DFT results

SOGGA run on Ba3NiO4 (R-3c) finished: volume per atom = 18 Å3/atom
PET-OMAD-S+D3(BJ) (machine-learned potential) run on elemental sulfur (S) (C222_1), (001) in-plane biaxial strain of +1.5% finished: volume per atom = 22 Å3/atom [experimental value: unstrained S (Fddd): volume = 25.76 Å³/atom (298 K, diffraction)]
PBEsol+D3(BJ) run on gray tin (elemental tin), (001) in-plane biaxial strain of +4.5% finished: volume per atom = 35 Å3/atom [experimental value: unstrained Sn (Fd-3m): volume = 34.19 Å³/atom (diffraction)]
r²SCAN run on ordered Mg0.2Zn0.8S (I-4m2) finished: volume per atom = 20 Å3/atom
r²SCAN run on HfO4Sn (I4_1/amd) finished: volume per atom = 13 Å3/atom
MACE-MPA-0 (machine-learned potential) run on As4CdSn2Zn (I-4), external pressure of 6 GPa finished: volume per atom = 25 Å3/atom
vdW-DF3-opt1 run on Bi3GaO (Pm-3m) finished: volume per atom = 24 Å3/atom
PBEsol+D3 run on ordered Mg0.75Zn0.25O (Pm-3m) finished: volume per atom = 9 Å3/atom
HSE06 run on AgNi3Ru2 (P4/mmm) finished: volume per atom = 13 Å3/atom
HSE06 run on CHfSZr (R3m) finished: volume per atom = 15 Å3/atom
OFR2 run on Al2GaW (I4/mmm) finished: volume per atom = 15 Å3/atom
GGA-PBEsol run on NbNi6Sn (P4/mmm) finished: volume per atom = 12 Å3/atom
r2SCAN+rVV10 run on cobalt monoboride (CoB) (P6_3/mmc) finished: volume per atom = 8 Å3/atom [experimental value: CoB (Pnma): volume = 7.86 Å³/atom (diffraction)]
r2SCAN+rVV10 run on CaCo2SiSn (I4mm) finished: volume per atom = 17 Å3/atom
r2SCAN+SOC run on Mo2Nb2RhTa (I4mm), external pressure of 12 GPa finished: volume per atom = 16 Å3/atom
HSE06 run on Hg2Li2PSb (R3m) finished: volume per atom = 22 Å3/atom
GGA-PBEsol run on ScInTe2 (C2/m) finished: volume per atom = 29 Å3/atom
LAK run on MgO3Zn2 (I4/mmm), (001) in-plane biaxial strain of +1.5% finished: volume per atom = 10 Å3/atom
r2SCAN+rVV10 run on Pt4Mg3In5 (P-43m) finished: volume per atom = 21 Å3/atom
GGA-PBEsol run on PdSn2 (Fm-3m), ε_[001] = -3%, uniaxial finished: volume per atom = 22 Å3/atom [experimental value: unstrained PdSn2 (I41/acd): volume = 21.37 Å³/atom (diffraction)]
MACE-MPA-0 (machine-learned potential) run on TaNbInC (P-3m1) finished: volume per atom = 16 Å3/atom
HSEsol run on Hf3Ni2Ta (Fmm2) finished: volume per atom = 17 Å3/atom
r²SCAN run on In2S2Se2Zn (P1) finished: volume per atom = 26 Å3/atom
HSE06+D3 run on HfMoWO8 (P3m1) finished: volume per atom = 16 Å3/atom
optB88-vdW run on TiW3 (P2/m) finished: volume per atom = 16 Å3/atom
r²SCAN run on Nb2Mo3 (R-3m), at 2 GPa finished: volume per atom = 16 Å3/atom
MS-B86bl run on AuO (P42/mmc) finished: volume per atom = 15 Å3/atom
PET-OMat-S (machine-learned potential) run on Ba4Zn (I4/m) finished: volume per atom = 51 Å3/atom
MACE-MPA-0 (machine-learned potential) run on TaMo2Pt (P42/mmc) finished: volume per atom = 16 Å3/atom
r²SCAN run on ordered Sn0.125Ge0.125Si0.75 (Pm) finished: volume per atom = 22 Å3/atom
OFR2 run on AsLa2Pd2Sn (P-6m2), external pressure of 2 GPa finished: volume per atom = 23 Å3/atom
HISS+SOC run on MoRu2 (Cmcm) finished: volume per atom = 14 Å3/atom